Calculated properties

TaNiF6 in #123, ordered P4/mmm structure with 67% unlike-atom pairs by PBEsol+U (remark: doubtful) → energy per atom referenced to the Fm-3m atomic arrangement 158.5 meV atom⁻¹
C18H14O2Te2 in #2 by DFT-LDA (remark: doubtful: it includes the strain energy of another functional's geometry) → E_f 0.0 eV atom⁻¹
PdTiGe in #62, under 10 GPa by OFR2 → volume per atom 14 Å³/atom; vs experiment: PdTiGe (P-62m) at ambient pressure: volume 15.52 Å³/atom (293 K, diffraction)
Al3Cu2Pt in #164 by r²SCAN → volume per atom 13 Å³/atom
Hg2Mg3Se2Te3 in #44 by r²SCAN → volume per atom 32 Å³/atom
RhMnTe in #216 by GGA-PBEsol → compression modulus 129 GPa
ZrHf2SiC4 in #156, ordered P3m1 structure with 40% unlike-atom pairs by HSE → a-axis length 3.504 Å, lattice constant c 10.98 Å, theoretical density 7.458 g/cm3, average nearest-neighbor distance 2.053 Å
Zn2Ni2SrBaGe4 in #21, under 4 GPa by GGA-PBEsol → D(E) averaged from about 0.2 eV below to about 0.2 eV above EF 0.477 states/eV per atom